Calculated properties

MnSbO4 (space group #13) by HLE17 → net magnetic moment 0.67 μB per atom
Ni5AuCo2 (space group #139) by BEEF-vdW → net magnetic moment 0.83 μB per atom
TiCoNiCu (space group P4mm), (110) surface, 4.2 Å film by r2SCAN (remark: doubtful) → net magnetic moment 0.21 μB per atom
Sc2CrCo3 (space group #12) by PBEsol → net magnetic moment 0.58 μB per atom
AgCuF6 (space group R-3), (10-10) surface, 4.5 Å film by HSE06 → net magnetic moment 0.00 μB per atom
Mn2Rh3Sb (space group #164) by PBEsol → net magnetic moment 1.55 μB per atom
YFeIrSi2 (space group #119), (100)-oriented surface, t_film = 4.0 Å by r²SCAN+SOC → net magnetic moment 0.56 μB per atom
Co5Pd3 (space group #160), (11-20)-oriented surface, t_film = 3.9 Å by r²SCAN+rVV10 → net magnetic moment 1.38 μB per atom
ZrCo2P2 (space group #139), (100)-oriented surface, t_film = 7.3 Å by r2SCAN → net magnetic moment 0.15 μB per atom
MnRuCoSi (space group F-43m) by r2SCAN → net magnetic moment 1.01 μB per atom [measured: MnRuCoSi (alloy, Fm-3m): saturation moment per atom = 0.98 μB (3 K, vibrating sample magnetometry)]
Fr2Ni3S4 (space group #69), (110)-oriented surface, t_film = 5.1 Å by HSE06 → net magnetic moment 0.22 μB per atom
Ti2RhNiSb2 (space group #160), (11-20)-oriented surface, t_film = 10.5 Å by LDA → net magnetic moment 0.06 μB per atom
Co2Ni2Cu (space group #164) by r2SCAN → net magnetic moment 0.97 μB per atom
Fe5Pt4Pd (space group #10), (110)-oriented surface, t_film = 6.9 Å by HSE12s → net magnetic moment 1.91 μB per atom
LiFeO3 (space group #52) by r2SCAN (remark: not the ground state) → net magnetic moment 0.60 μB per atom
CrBr2 (space group #136), (001)-oriented surface, t_film = 3.7 Å by PBEsol+U → net magnetic moment 1.33 μB per atom